DFT-r2SCAN predicts that Cs3 Sc1 Se3 in P2$_1$/c has an enthalpy of formation of -1.65 eV atom⁻¹. In the lab, F1 Nb1 O2 (alloy, Pm-3m) shows a band gap of 3.1 eV (diffuse reflectance). DFT-r2SCAN gives F1 Nb1 O2 in Cc a calculated E$_g$ (direct) of 2.76 eV. DFT-r2SCAN predicts that Co4 Fe3 Mn1 in Im$\bar{3}$m has a modulus of rigidity of 125 GPa and a Young's modulus (Y) of 311 GPa. DFT-r2SCAN predicts that Au2 Li1 Si1 in Pnma has a volume per atom of 17.2 Å3/atom.